Calculated properties

As measured, BrK (Fm-3m) has a Poisson's ratio of 0.276 (rock salt, single crystal, 300 K, Hill average of single-crystal constants, ultrasonic pulse), a longitudinal speed of sound of 3.08 km/s (at 298 K), a transverse speed of sound of 1.696 km/s (rock salt, single crystal, 300 K, Hill average of single-crystal constants, ultrasonic pulse) and a Debye temperature of 177 K (calorimetric, low-temperature limit). rocksalt BrK (Fm-3m) was studied in DFT-PBE, where its Poisson's ratio (Hill average) equals 0.265, its longitudinal speed of sound in a polycrystal equals 2.996 km/s, its transverse speed of sound in a polycrystal equals 1.694 km/s and its elastic Debye temperature equals 167.1 K.
Within DFT-PBEsol, zincblende BeS is found to have a Poisson's ratio (Hill average) of 0.222, a longitudinal speed of sound in a polycrystal of 8.768 km/s, a transverse speed of sound in a polycrystal of 5.240 km/s and an elastic Debye temperature of 713.3 K.
Within DFT (LDA), rocksalt MgSe (Fm-3m) is found to have a Poisson's ratio (Hill average) of 0.222, a longitudinal speed of sound in a polycrystal of 5.505 km/s, a transverse speed of sound in a polycrystal of 3.290 km/s and an elastic Debye temperature of 402.0 K.
Within DFT-PBEsol, cubic K₃Sb is found to have a Poisson's ratio (Hill average) of 0.280.
Within DFT-PBEsol, B20 AlPt is found to have a Poisson's ratio (Hill average) of 0.324, a longitudinal speed of sound in a polycrystal of 4.940 km/s, a transverse speed of sound in a polycrystal of 2.519 km/s and an elastic Debye temperature of 345.3 K.
When unstrained BP (F-43m) is measured, the Poisson's ratio is 0.19. When unstrained BP (adamantine, F-43m) is measured, the Debye temperature is 975 K (single crystal). wurtzite BP (+0.8% biaxial strain in the (11-20) plane) was studied in DFT-PBEsol, where its Poisson's ratio (Hill average) equals 0.125, its longitudinal speed of sound in a polycrystal equals 11.25 km/s, its transverse speed of sound in a polycrystal equals 7.365 km/s and its elastic Debye temperature equals 1058 K.
In the lab, NiSnZr (F-43m) shows a Poisson's ratio of 0.262 (half-Heusler, polycrystal, RUS) and a Debye temperature of 398 K (from elastic constants, speeds of sound). Within DFT-PBEsol, NiSnZr half-Heusler is found to have a Poisson's ratio (Hill average) of 0.253, a longitudinal speed of sound in a polycrystal of 5.495 km/s, a transverse speed of sound in a polycrystal of 3.159 km/s and an elastic Debye temperature of 393.9 K.
As measured, CdSe (P63mc) has a Poisson's ratio of 0.38 (polycrystal, 295 K, from pulse-echo speeds of sound), a longitudinal speed of sound of 3.86 km/s (300 K), a transverse speed of sound of 1.622 km/s (polycrystal, 295 K, ultrasonic pulse-echo) and a Debye temperature of 180 K. zincblende CdSe was studied in DFT-PBEsol, where its Poisson's ratio (Hill average) equals 0.366, its longitudinal speed of sound in a polycrystal equals 3.594 km/s, its transverse speed of sound in a polycrystal equals 1.653 km/s and its elastic Debye temperature equals 182.1 K.
Within DFT-PBEsol, WTaGe2Si2 (P4/mmm) is found to have a Poisson's ratio (Hill average) of 0.185, a longitudinal speed of sound in a polycrystal of 6.114 km/s, a transverse speed of sound in a polycrystal of 3.802 km/s and an elastic Debye temperature of 510.8 K.
Within DFT-PBEsol, half-Heusler InLiSn is found to have a Poisson's ratio (Hill average) of 0.255, a longitudinal speed of sound in a polycrystal of 3.610 km/s, a transverse speed of sound in a polycrystal of 2.072 km/s and an elastic Debye temperature of 234.8 K.
antifluorite K2PtCl6 (Fm-3m) was studied in DFT-r2SCAN, where its Poisson's ratio (Hill average) equals 0.273, its longitudinal speed of sound in a polycrystal equals 3.001 km/s, its transverse speed of sound in a polycrystal equals 1.678 km/s and its elastic Debye temperature equals 187.8 K.
Experiment gives CHf (Fm-3m) a Poisson's ratio of 0.17 (298 K, approximate value) and a Debye temperature of 549 K (calorimetric, per gram-atom of alloy, low-temperature heat capacity). Within DFT-PBE, rocksalt CHf is found to have a Poisson's ratio (Hill average) of 0.195, a longitudinal speed of sound in a polycrystal of 6.216 km/s, a transverse speed of sound in a polycrystal of 3.828 km/s and an elastic Debye temperature of 541.2 K.
Within PET-OMAD-S (machine-learned potential), zincblende MgTe is found to have a Poisson's ratio (Hill average) of 0.397, a longitudinal speed of sound in a polycrystal of 3.728 km/s, a transverse speed of sound in a polycrystal of 1.544 km/s and an elastic Debye temperature of 161.6 K.
Measurements on CsI (CsCl type, Pm-3m) find a Poisson's ratio of 0.256 (300 K, Hill average of measured single-crystal constants, ultrasonic pulse), a longitudinal speed of sound of 2.225 km/s (286 K, Hill average from single-crystal constants, ultrasonic pulse) and a transverse speed of sound of 1.276 km/s (286 K, Hill average from single-crystal constants, ultrasonic pulse). Measurements on CsI (Pm-3m) find a Debye temperature of 102 K. Within DFT-PBEsol, CsI (Fm-3m) is found to have a Poisson's ratio (Hill average) of 0.307, a longitudinal speed of sound in a polycrystal of 2.031 km/s, a transverse speed of sound in a polycrystal of 1.071 km/s and an elastic Debye temperature of 93.24 K.
Within DFT-PBEsol, AuSn₃ (Pm-3m) is found to have a Poisson's ratio (Hill average) of 0.446.
L12 TiPd3 (Pm-3m) was studied in DFT-PBEsol, where its Poisson's ratio (Hill average) equals 0.292, its longitudinal speed of sound in a polycrystal equals 5.697 km/s, its transverse speed of sound in a polycrystal equals 3.086 km/s and its elastic Debye temperature equals 421.0 K.
Measurements on PbS (Fm-3m) find a Poisson's ratio of 0.27 (295 K, Voigt-Reuss-Hill average of measured elastic constants), a longitudinal speed of sound of 3450 m/s (300 K, ultrasonic pulse-echo), a transverse speed of sound of 1910 m/s, or 1.91 km/s (NaCl type) and a Debye temperature of 227 K (200 K, calorimetric). Within DFT-PBEsol, galena (PbS) (Fm-3m) is found to have a Poisson's ratio (Hill average) of 0.271, a longitudinal speed of sound in a polycrystal of 3.640 km/s, a transverse speed of sound in a polycrystal of 2.040 km/s and an elastic Debye temperature of 228.9 K.
Experiment gives CsF (Fm-3m) a Poisson's ratio of 0.318 (Voigt-Reuss-Hill average of Haussühl's measured elastic constants) and a Debye temperature of 245 K. Within revTPSS, rock-salt CsF (Fm-3m) is found to have a Poisson's ratio (Hill average) of 0.273, a longitudinal speed of sound in a polycrystal of 2.634 km/s, a transverse speed of sound in a polycrystal of 1.471 km/s and an elastic Debye temperature of 160.6 K.
Within PET-OMAD-S (machine-learned potential), fluorite-type NiSi₂ is found to have a Poisson's ratio (Hill average) of 0.356, a longitudinal speed of sound in a polycrystal of 6.748 km/s, a transverse speed of sound in a polycrystal of 3.186 km/s and an elastic Debye temperature of 453.1 K.
When HLi (Fm-3m) is measured, the Poisson's ratio is 0.106 (isotropic average of measured elastic constants), the longitudinal speed of sound is 10.15 km/s (polycrystal, 298 K, 7Li isotope, Voigt average of single-crystal constants, ultrasound), the transverse speed of sound is 7.18 km/s (polycrystal, 298 K, 6Li isotope, ultrasound) and the Debye temperature is 1083 K (300 K, from elastic constants, from ultrasonic elastic constants). B1 HLi was studied in DFT (LDA), where its Poisson's ratio (Hill average) equals 0.070, its longitudinal speed of sound in a polycrystal equals 10.96 km/s, its transverse speed of sound in a polycrystal equals 7.453 km/s and its elastic Debye temperature equals 1237 K.
Measurements on AgCl (Fm-3m) find a Poisson's ratio of 0.41 (cerargyrite), a longitudinal speed of sound of 3.114 km/s (rock salt, 295 K, Hill average of single-crystal elastic constants, ultrasonic pulse), a transverse speed of sound of 1.194 km/s (rock salt, 293 K, Hill average of single-crystal constants, ultrasonic pulse) and a Debye temperature of 180 K. rocksalt AgCl was studied in DFT-PBEsol, where its Poisson's ratio (Hill average) equals 0.435, its longitudinal speed of sound in a polycrystal equals 3.386 km/s, its transverse speed of sound in a polycrystal equals 1.151 km/s and its elastic Debye temperature equals 143.2 K.
Within DFT-PBEsol, L12 Cu₃Pt is found to have a Poisson's ratio (Hill average) of 0.352, a longitudinal speed of sound in a polycrystal of 4.679 km/s, a transverse speed of sound in a polycrystal of 2.235 km/s and an elastic Debye temperature of 323.7 K.
antifluorite Li2Se (Fm-3m) was studied in vdW-DF-C09, where its Poisson's ratio (Hill average) equals 0.171, its longitudinal speed of sound in a polycrystal equals 4.753 km/s, its transverse speed of sound in a polycrystal equals 2.995 km/s and its elastic Debye temperature equals 374.2 K.
Experimentally, AuCu3 (Pm-3m) has a Debye temperature of 285 K (ordered L1_2, calorimetric). Within DFT-PBEsol, L12 AuCu₃ (Pm-3m) is found to have a Poisson's ratio (Hill average) of 0.353, a longitudinal speed of sound in a polycrystal of 4.463 km/s, a transverse speed of sound in a polycrystal of 2.128 km/s and an elastic Debye temperature of 305.0 K.
BaS (Fm-3m) (on the lattice of SrS) was studied in DFT-PBE, where its Poisson's ratio (Hill average) equals 0.344.
In experiments on unstrained CdTe (cubic, F-43m), the Debye temperature is 160 K. In experiments on unstrained CdTe (zincblende, F-43m), the Poisson's ratio is 0.41, the longitudinal speed of sound is 3.35 km/s and the transverse speed of sound is 1.7 km/s (300 K). Within DFT-PBEsol, zinc-blende CdTe (F-43m) (-1% biaxial strain in the (110) plane) is found to have a Poisson's ratio (Hill average) of 0.357, a longitudinal speed of sound in a polycrystal of 3.262 km/s, a transverse speed of sound in a polycrystal of 1.540 km/s and an elastic Debye temperature of 159.3 K.
Experiment gives AlRu (Pm-3m) a Poisson's ratio of 0.28 (polycrystal, experimental column of Table 8). B2 AlRu was studied in DFT-PBEsol, where its Poisson's ratio (Hill average) equals 0.276, its longitudinal speed of sound in a polycrystal equals 6.826 km/s, its transverse speed of sound in a polycrystal equals 3.796 km/s and its elastic Debye temperature equals 532.8 K.
Within DFT-PBEsol, AlGaN₂ (P3m1) (-1% biaxial strain in the (11-20) plane) is found to have a Poisson's ratio (Hill average) of 0.271, a longitudinal speed of sound in a polycrystal of 8.618 km/s, a transverse speed of sound in a polycrystal of 4.832 km/s and an elastic Debye temperature of 724.4 K.
In experiments on CSi (3C, F-43m) at ambient pressure, the Debye temperature is 1200 K. In experiments on CSi (cubic, F-43m) at ambient pressure, the longitudinal speed of sound is 11.2 km/s. In experiments on CSi (phase not stated) at ambient pressure, the transverse speed of sound is 7.2 km/s (ceramic, armour-grade tile, density 3.155 g/cm3, ultrasonic). In experiments on CSi (β, cubic, F-43m) at ambient pressure, the Poisson's ratio is 0.16 (polycrystal, CVD material). zincblende CSi (at 4 GPa) was studied in DFT-PBEsol, where its Poisson's ratio (Hill average) equals 0.183, its longitudinal speed of sound in a polycrystal equals 12.24 km/s, its transverse speed of sound in a polycrystal equals 7.621 km/s and its elastic Debye temperature equals 1155 K.
Measurements on Li (bcc, Im-3m) find a Poisson's ratio of 0.359. Li (Fm-3m) was studied in DFT-PBEsol, where its Poisson's ratio (Hill average) equals 0.328.
zincblende BeTe was studied in PET-OMAD-S (machine-learned potential), where its Poisson's ratio (Hill average) equals 0.230, its longitudinal speed of sound in a polycrystal equals 4.630 km/s, its transverse speed of sound in a polycrystal equals 2.743 km/s and its elastic Debye temperature equals 322.1 K.
antiperovskite CInSc₃ was studied in DFT-PBEsol, where its Poisson's ratio (Hill average) equals 0.174, its longitudinal speed of sound in a polycrystal equals 6.845 km/s, its transverse speed of sound in a polycrystal equals 4.299 km/s and its elastic Debye temperature equals 534.8 K.